DFT results

Q: What does MACE-MPA-0 (machine-learned potential) give for InGaAsSb in R3m, no. 160?
A: The volume is 29.7 Å³ per atom.

Task: estimate the PBEsol result for AlTaO<sub>4</sub> in P2/c, no. 13 (at 3 GPa).
Answer: computed bandgap 3.65 eV

Q: What does PBEsol give for SnSi<sub>3</sub>O<sub>8</sub> in C2/m, no. 12 (at 6 GPa)?
A: The distance from tin to the furthest atom in its first coordination sphere is 2.019 Å and the volume change is -2.170 %.

Task: estimate the r²SCAN result for Nb2CGe in R-3m.
Answer: average DOS within approximately ±0.2 eV of the Fermi level 0.561 states/eV per atom and Fermi-surface average of v<sub>F</sub> 5.064 10⁵ m/s

In experiments on unstrained CuGaTe2 (chalcopyrite, I-42d), the band gap is 1.24 eV.
Task: estimate the PBE result for chalcopyrite CuGaTe<sub>2</sub> (+0.8% biaxial strain in the (001) plane) (remark: doubtful: the gap is so narrow that the bands may be crossed or inverted).
Answer: computed bandgap 0.12 eV

In the lab, unstrained CdCr2S4 (spinel, Fd-3m) shows a density of 4.23 g/cm³.
Q: What does PBE give for CdCr<sub>2</sub>S<sub>4</sub> thiospinel (+0.75% biaxial strain in the (001) plane)?
A: The ρ is 4.153 g/cc, the mean distance to the closest neighbouring atom is 2.436 Å, the minimum distance from Cd to its nearest neighbors is 2.526 Å, the distance from cadmium to the furthest atom in its first coordination sphere is 2.526 Å and the ε<sub>zz</sub> (z normal to the (001) plane) is -0.915 %.

In the lab, SnSe2 (P-3m1) at ambient pressure shows a volume of 25.73 Å³/atom (diffraction).
Q: What does LDA give for 1T-SnSe<sub>2</sub> in P-3m1, no. 164 (at 6 GPa)?
A: The volume is 21.9 Å³ per atom.

Task: estimate the r²SCAN result for TiSiO<sub>4</sub> in C2, no. 5.
Answer: direction-averaged hole mass m<sub>h</sub> (harmonic mean) 2.162 m_e

Q: What does r²SCAN+rVV10 give for LaGaSc<sub>2</sub>O<sub>6</sub> in R3, no. 146 (remark: doubtful)?
A: The electron effective mass m* is 3.11 m_e.

Q: What does r²SCAN give for LaZr<sub>3</sub>Si<sub>4</sub> in Pm, no. 6 (-2.25% biaxial strain in the (001) plane)?
A: The volume is 19.2 Å³ per atom.

Task: estimate the PBE result for GeBiSbTe4 in I-4m2 (0.5 GPa).
Answer: volume 32.8 Å³ per atom

Q: What does PET-MAD-S 1.6 (machine-learned potential) give for TaNbO<sub>5</sub> in Pmn2<sub>1</sub>, no. 31 (-3% uniaxial strain along [001])?
A: The volume is 13.8 Å³ per atom.